First-principles data

1. Y2ScCu in P4mm: PET-OMat-S (machine-learned potential) volume per atom 25 Å³ per atom
2. tetragonal Ga4PAs2Sb in I-4, -2% strain applied along the [110] axis: r2SCAN strain energy E_s 3.595 meV/atom, σ_uniaxial (tensile > 0) -2.481 GPa
3. orthorhombic silicon disulfide in Ibam: HSE06+D3 a 5.566 Å, unit-cell parameter b 10.17 Å, c-axis length 5.534 Å, D_calc 1.954 g/cm3, mean NN distance 2.126 Å, min. S–1NN distance 2.126 Å; vs experimental value: a = 5.564 Å (structure determination, on the paper's own axes), density 2020 kg/m³, or 2.02 g/cm³ (298 K)
4. CdZn3Te4 in P3m1: HISS+SOC calculated electronic band gap 1.9 eV
5. cubic AuNa3O in Pm-3m, +3% biaxial strain parallel to (001): r2SCAN D_calc 4.800 g/cm3, mean NN distance 2.475 Å, min. O–1NN distance 2.237 Å, distance from oxygen to the furthest atom in its first coordination sphere 2.335 Å, strain perpendicular to the (001) plane -1.351 %
6. tetragonal Al6PtNiRh4 in I4/mmm: HSE03 calculated electronic band gap 0.0 eV
7. orthorhombic PtNa2Se2 in Cmc2_1, +1.2% strain applied along the [010] axis: MN12-SX calculated direct band gap 2.550 eV
8. trigonal silver aluminum sulfide (AgAlS2) in P3m1: HSE06 volume per atom 18 Å³ per atom; vs experimental value: volume 18.14 Å³/atom (diffraction)
9. Rb4HICl2 in Cmmm: r2SCAN mean electronic dielectric constant ε_∞ 2.469, long-wavelength refractive index n_∞ averaged over polarisation directions 1.571
10. orthorhombic Ga5P3As2 in Imm2: PBEsol average electron effective mass 0.08 mₑ
11. trigonal Pd3Mg2Sb in P-3m1: PET-OMAD-S (machine-learned potential) VRH shear modulus G 34.81 GPa, VRH Young's modulus 94.59 GPa, second-order elastic constant C11 178.9 GPa, second-order elastic constant C12 82.21 GPa, second-order elastic constant C13 71.84 GPa, second-order elastic constant C33 193.5 GPa
12. orthorhombic Al3La2Ge in Pmm2: PBEsol EPC constant λ 0.357, electron mean free path (EMFP) at 300 K 5.929 nm
13. tetragonal Ni6SiSb in P4/mmm: r2SCAN a 3.595 Å, c-axis length 7.110 Å, D_calc 9.071 g/cm3, mean NN distance 2.463 Å
14. Fr2Ga2Sb2O in C2/m: r²SCANh calculated direct band gap 1.123 eV
15. TiSnTe in P4/nmm: PBEsol volume per atom 22 Å³ per atom
16. trigonal AlGa2AsN2 in P3m1: PBEsol bulk modulus 116 GPa
17. Ta2Mo4CrWN4 in I4mm: r2SCAN D_calc 11.94 g/cm3, mean NN distance 2.152 Å, a 4.311 Å, c-axis length 15.53 Å, average distance between Cr and its 5 nearest neighbours 2.155 Å, average distance between W and its 5 nearest neighbours 2.205 Å
18. trigonal Ni9PtMn2 in P-3m1: r2SCAN electronic density of states near the Fermi level (within about 0.4 eV) 0.799 states/eV per atom, near-E_F spin polarization -56.07 %, highest spin moment of any atom 3.728 μB
19. Mg3ZnSe4 in P-43m: r2SCAN volume per atom 25 Å³ per atom
20. tetragonal SnIn2AgAu2 in P-4m2: r2SCAN volume per atom 23 Å³ per atom
21. cubic ZnCuMgAu in F-43m, with the lattice vectors of AuAgCuZn: LDA electronic density of states near the Fermi level (within about 0.2 eV) 0.261 states/eV per atom, mean Fermi velocity ⟨v_F⟩ 12.63 10⁵ m/s
22. NaAgZnSiTe4 in I-4: HSE06 formation energy -0.5 eV atom⁻¹
23. cubic Ba4O3 in P-43m, (111) in-plane biaxial strain of +3.6%, no out-of-plane cell relaxation: MACE-MPA-0 (machine-learned potential) lowest optical phonon frequency at Γ (imaginary shown as negative) 69.59 cm-1
24. hexagonal ZnInV4C2 in P-6m2: r2SCAN resistivity ρ at 300 K 39 μΩ·cm
25. Cd5Se4Te in R3m: r²SCAN-L volume per atom 30 Å³ per atom
26. tetragonal IrTi5 in P4/mmm: PET-OMat-S (machine-learned potential) lowest optical phonon frequency at Γ (imaginary shown as negative) 98.46 cm-1
27. tetragonal Cs2TeCl4Br2 in I4/mmm: WC lowest optical phonon frequency at Γ (imaginary shown as negative) 30.79 cm-1
28. CuBS2 in I-42d: r2SCAN volume per atom 14 Å³ per atom
29. orthorhombic Mg2Ba2SeS3 in Pmm2, +2% strain applied along the [001] axis: r²SCAN+D3(BJ)-ATM (remark: without LO-TO splitting) highest Γ-point phonon frequency 348 cm-1
30. monoclinic AuRbSeS2 in C2/c: r2SCAN a 6.484 Å, unit-cell parameter b 12.68 Å, c-axis length 7.362 Å, D_calc 4.834 g/cm3, mean NN distance 2.473 Å, interaxial angle β in the conventional cell 105.1 degrees
31. rhombohedral FeCaF6 in R-3: SOGGA11 total magnetic moment per atom 0.2 μ_B/atom
32. trigonal Zn4HgCdSe6 in P3m1: LDA (remark: doubtful: it includes the strain energy of another functional's geometry) formation energy -0.5 eV atom⁻¹